{"compound": "monoclinic RbKLa2Te4", "space_group": "C2/m", "method": "PBE", "volume [Å3/atom]": 40.7}
{"compound": "cubic LaAlO3", "space_group": "Pm-3m", "system": "-1.5% uniaxial strain along [110]", "method": "MACE-MPA-0 (machine-learned potential)", "volume [Å3/atom]": 11.0, "measured": "unstrained LaAlO3 (Pm-3m): volume = 11.11 Å³/atom (diffraction)"}
{"compound": "tetragonal BaAl2TiO6", "space_group": "P4/mmm", "method": "rigid-ion Morse (force field)", "volume [Å3/atom]": 10.7}
{"compound": "rhombohedral Mg2AsI", "space_group": "R3m", "method": "PET-OMat-S (machine-learned potential)", "volume [Å3/atom]": 33.0}
{"compound": "orthorhombic Hf2CoNi3Si4", "space_group": "C222", "method": "PBE", "volume [Å3/atom]": 13.6}
{"compound": "Al", "space_group": "Im-3m", "method": "SevenNet-l3i5 (machine-learned potential)", "volume [Å3/atom]": 16.7, "measured": "Al (Fm-3m): volume = 16.60 Å³/atom (diffraction)"}
{"compound": "tetragonal La2FeTiO6", "space_group": "P4/mmm", "method": "PBE", "remark": "doubtful: the cells may be in different spin or electronic states, so their differences needn't come from the stated change", "volume [Å3/atom]": 11.9}
{"compound": "CaAl2Ge2", "space_group": "P-3m1", "method": "LAK", "volume [Å3/atom]": 22.0, "measured": "volume = 21.68 Å³/atom (293 K, diffraction)"}
{"compound": "Ta2NbN3", "space_group": "R32", "system": "-0.8% biaxial strain in the (10-10) plane", "method": "LDA", "volume [Å3/atom]": 10.4}
{"compound": "orthorhombic Ti2N2O", "space_group": "Cmc2_1", "method": "PBEsol", "volume [Å3/atom]": 16.2}
{"compound": "tetragonal ordered Sc0.5Al0.5N", "space_group": "P4/mmm", "system": "under biaxial strain of -1.5% in the (100) plane", "method": "r²SCAN", "volume [Å3/atom]": 9.8}
{"compound": "trigonal TiSi2C3", "space_group": "P3m1", "system": "under biaxial strain of -3% in the (0001) plane", "method": "PBEsol", "volume [Å3/atom]": 10.7}
{"compound": "trigonal ordered In0.25Ga0.75Se", "space_group": "P3m1", "system": "-2.4% strain applied along the [11-20] axis", "method": "revPBE+D3(BJ)", "volume [Å3/atom]": 25.5}
{"compound": "ZrNbCu2", "space_group": "Pmma", "method": "PBE", "volume [Å3/atom]": 16.4}
{"compound": "HgZnSeTe", "space_group": "R3m", "system": "-1% uniaxial strain along [0001]", "method": "Stillinger-Weber (force field)", "volume [Å3/atom]": 28.1}
{"compound": "orthorhombic TiGeSi", "space_group": "F222", "method": "CHGNet 0.3.0 (machine-learned potential)", "volume [Å3/atom]": 15.2}